DFT results

| Formula | Symmetry | Case | Theory | Result | lab value |
|---|---|---|---|---|---|
| Sr5PbTe6 | P-31m, No. 162 | - | HSE06 hybrid DFT | calculated direct band gap 3.003 eV | - |
| Sn2GeSeTe2 | P3m1, No. 156 | - | r2SCAN meta-GGA | calculated direct band gap 0.526 eV | - |
| MgSnPSb | I212121, No. 24 | on the lattice of MgSnPAs | HSE06 hybrid DFT | calculated direct band gap 1.180 eV; hole effective mass (harmonic mean over directions) 0.237 m₀ | - |
| MgTlO6Cl | P312, No. 149 | - | TASK | calculated direct band gap 0.580 eV | - |
| Sn4H8N2S2 | C2/c, No. 15 | +1% biaxial strain in the (001) plane | DSH | calculated direct band gap 3.800 eV | - |
| zircon-type ScVO4 | I41/amd | -1.5% biaxial strain in the (110) plane | HSE06 hybrid DFT | calculated direct band gap 4.291 eV; strain energy 4.054 meV per atom; mean in-plane stress (negative in compression) -3.556 GPa | unstrained ScVO4 (I41/amd): optical gap 3.49 eV (77 K, lowest band of the luminescence excitation spectrum) |
| CdHg3Mg4S2Se6 | Cm | +2% uniaxial strain along [010] | GW (G0W0 from r2SCAN) | calculated direct band gap 1.040 eV | - |
| Na2BrI | P4/mmm, No. 123 | - | WC+SOC | calculated direct band gap 3.466 eV | - |